Computed values

ZnNi(CN)4 [Cccm], no spin by DFT-r2SCAN -> V/N 17.4 A^3/atom
BaCaAs2O7 [#5] by r2SCAN+rVV10 -> enthalpy of formation -2.28 eV/atom
RuTe2 [Pa-3] by DFT-r2SCAN (remark: without LO-TO splitting) -> highest phonon wavenumber at q = 0 (without LO–TO splitting) 229 cm⁻¹; vs lab value: highest zone-centre phonon = 247 cm⁻¹ (single crystal, 80 K, far-infrared reflectance peak)
LuCo3B2 [P6/mmm] by r2SCAN+rVV10 -> enthalpy of formation -0.46 eV/atom
Y3B4F2 [#71] by DFT-r2SCAN -> enthalpy of formation -1.67 eV/atom
CdZnTe2 [P-4m2] by r2SCAN+rVV10 -> theoretical E_gap 1.38 eV
KScO2 [#166] by DFT-r2SCAN -> ε(0) 15.5
LaAcBr6 [P-6], temperature: 300 by Boltzmann equation in r2SCAN+rVV10 -> average lattice thermal conductivity at 300 K (r2SCAN+rVV10) 1.48 W/mK
ThBr2Cl2 [#12] by r2SCAN+rVV10 -> theoretical E_gap 3.91 eV
BaSrHfSnO6 [#216] by DFT-r2SCAN -> effective mass of electrons 0.38 m_e
ZnMoN2 [#194] by an optimally tuned hybrid (PBE-based, with a spin-orbit correction) -> theoretical direct–fundamental bandgap difference (optimally tuned hybrid functional) 0.97 eV
half-Heusler HfIrAs by DFT-r2SCAN -> volumetric mass density 13.05 g/cm³, signed distance to the hull of all other phases (positive above) -50 meV/atom, atomisation energy per atom 6.45 eV/atom, density of states at the Fermi level 0.01 per eV per atom
AgTaSe2 [#194] by r2SCAN+rVV10 -> magnetic moment per atom 0.00 μ_B/atom
RbKBr6 [P2/m], gap: HSE06, wavelength: 589, thickness: 500 by HSE06 (with r2SCAN's spin-orbit coupling added) -> theoretical Eg (with SOC) 3.18 eV, theoretical offset of the smallest direct gap above the band gap in the presence of spin-orbit interaction 0.11 eV
SnGeTe2 [P21/m] by r2SCAN+rVV10 -> volumetric mass density 6.11 g/cm³, signed distance to the hull of all other phases (positive above) 48 meV/atom, atomisation energy per atom 3.26 eV/atom
CsRh2Bi2 [#139] by DFT-r2SCAN -> enthalpy of formation -0.33 eV/atom